First-principles data

As measured, RhSb (Pnma) has a volume of 18.23 Å³/atom (diffraction). At the DFT-r2SCAN level, MnP-type RhSb shows a V/N of 19 A^3/atom.
According to r²SCAN+U, a rhombohedral Mn3TeO6(0001) slab [#148] has an E_ad of NH3 on a metal(loid) cation of -0.91 eV.
At the RPBE level, AuTi5N4 [R-3m] (compare: mixture) shows a V_0 (RPBE) of 11.40 A^3/atom and a RPBE enthalpy of formation ΔH_f at 0 K of -1.310 eV atom⁻¹.
At the DFT-HSE06 level, In3AlSb4 [P-43m] shows a theoretical minimum vertical gap between the valence and conduction bands of 0.84 eV and a bandgap calculated with spin–orbit coupling (SOC) of 0.60 eV.
At the the study of adsorption in HSE06+D4 (starting from r²SCAN's structures) level, the (51-1) surface of Pd8Ge2Sb [C2/m] shows a ΔE_H* (HSE06+D4) of -0.66 eV, a ΔE_S* (HSE06+D4) of -1.64 eV and a ΔE_H* − ΔE_S* at the HSE06-D4 level of 0.98 eV.
At the r²SCAN+U level, cubic NdCu3Fe4O12 [#204] (remark: 4f moments left out) shows a net magnetic moment μ of 0.0 μ_B/atom.
According to DFT-r2SCAN, tetragonal BaLaCo4As4 [#123] has a formation enthalpy of -0.7 eV atom⁻¹.
At the DFT-r2SCAN level, rhombohedral Ca3Bi2Te6 [#166] shows a theoretical energy band gap of 1.3 eV.